MoIr (R-3m, no. 166), +3% biaxial strain in the (0001) plane by GGA-PBE -> volume 15.7 Å^3/atom [observed: unstrained MoIr (Pmma): volume = 14.64 Å³/atom (diffraction)]
ZrNb$_3$ (Cmmm, no. 65), +2.4% biaxial strain in the (001) plane by GGA-PBE -> calculated E$_g$ 0.00 eV [observed: unstrained Zr0.25Nb0.75 (alloy): band gap = 0 eV (metallic, no gap)]
SiGe (P-6m2, no. 187), -1.5% biaxial strain in the (10-10) plane by PET-OMat-S (machine-learned potential) (remark: without LO-TO splitting) -> highest Γ-point phonon frequency 465 cm⁻¹ [observed: Si0.5Ge0.5 (diamond-type random alloy, Fd-3m): highest zone-centre phonon = 490 cm⁻¹ (film, 300 K, Raman scattering)]
BaAl$_2$SnO$_6$ (P4/mmm, no. 123) by rigid-ion Morse (force field) (remark: without LO-TO splitting) -> highest Γ-point phonon frequency 847 cm⁻¹
Ni$_3$P (Pm-3m, no. 221) by GGA-PBEsol -> lowest Γ-point phonon frequency excluding acoustic modes (imaginary reported as negative) 139.7 cm⁻¹
Al$_2$PAs (P3m1, no. 156) by GGA-PBEsol -> unit-cell parameter a 3.934 angstrom, lattice parameter c 6.464 angstrom, density 3.065 g/cc, average nearest-neighbour interatomic distance 2.395 angstrom
SmFe4Ga8 (I4/mmm) by GGA-PBE -> unit-cell parameter a 8.771 angstrom, lattice parameter c 5.070 angstrom
HfSnSi2O8 (I-4m2) by HSE06@PBE -> calculated E$_g$ 4.40 eV
cubic double perovskite Ba$_2$YNbO$_6$, +5.4% shear strain between [110] and [001] by r2SCAN meta-GGA -> lowest Γ-point phonon frequency excluding acoustic modes (imaginary reported as negative) 39.17 cm⁻¹
defect chalcopyrite HgGa$_2$Se$_4$, +1.5% uniaxial strain along [001] by GGA-PBEsol (remark: doubtful) -> ⟨ε$_∞$⟩ 9.055, long-wavelength refractive index n$_∞$ averaged over polarisation directions 3.009
HfZrW2Cr2 (Imm2) by revTPSS (remark: doubtful: it includes the strain energy of another functional's geometry) -> formation enthalpy -0.07 eV per atom
TiNbFe4 (P3m1) by GGA-PBE -> unit-cell parameter a 4.776 angstrom, lattice parameter c 7.841 angstrom
Fe$_2$AlO$_4$ spinel, +0.75% biaxial strain in the (111) plane by GGA-PBEsol -> volume 10.1 Å^3/atom
Ca$_2$GeO$_4$ (P2$_1$/c, no. 14) by GGA-PBEsol -> K$_0$ 74 GPa
W$_7$Co (Im-3m, no. 229) by PET-OMat-S (machine-learned potential) -> lowest Γ-point phonon frequency excluding acoustic modes (imaginary reported as negative) 88.37 cm⁻¹
NbSSe, atomically thin sheet, -1.5% uniaxial strain in its plane, at right angles to a shortest lattice vector by GGA-PBE (remark: doubtful) -> workfunction 5.60 eV
LaNi$_4$Cu$_2$Al$_6$ (Immm, no. 71) by GGA-PBE -> unit-cell parameter a 4.991 angstrom, cell length b 8.550 angstrom, lattice parameter c 8.819 angstrom
In$_2$GaSe$_2$S$_2$ (P3m1, no. 156) by PBE+D3(BJ) -> volume 25.5 Å^3/atom
Zr$_2$N$_2$O (Cc, no. 9) by r2SCAN meta-GGA -> volume 12.9 Å^3/atom
open-framework Si (Si24) (Cmcm, no. 63) by GGA-PBE -> volume 22.0 Å^3/atom [observed: Si (Fd-3m): volume = 20.02 Å³/atom (298 K, diffraction)]
Cu3PTe4 (I-42m), +2% biaxial strain in the (100) plane by r2SCAN meta-GGA -> lattice parameter c 11.88 angstrom, density 5.844 g/cc, average nearest-neighbour interatomic distance 2.555 angstrom, shortest Te–X distance (X in the first shell) 2.545 angstrom, longest Te–X distance (X = first-shell neighbor) 2.593 angstrom, lattice strain perpendicular to the (100) planes -2.343 %
InBP$_2$ (P-4m2, no. 115), +1% biaxial strain in the (001) plane by GGA-PBE -> total energy per atom referenced to zero strain 1.596 meV atom⁻¹, average in-plane stress (tensile positive) 1.567 GPa
cubic BaTiO$_3$ (Pm-3m, no. 221), +1.5% biaxial strain in the (110) plane by GGA-PBE -> total energy per atom referenced to zero strain 6.151 meV atom⁻¹, average in-plane stress (tensile positive) 4.886 GPa
Mg$_2$Zn$_2$Si$_4$P$_3$N$_5$ (P1, no. 1), +1% uniaxial strain along [100] by PET-OMat-S (machine-learned potential) -> volume 13.9 Å^3/atom